Crystal	Case	Functional	Calculated smallest valence-to-conduction band separation at the same k-point [eV]	experimental value
half-Heusler LiNZn	structure from r2SCAN relaxation	G0W0 from r2SCAN	2.06	band gap 1.98 eV (photoacoustic spectroscopy)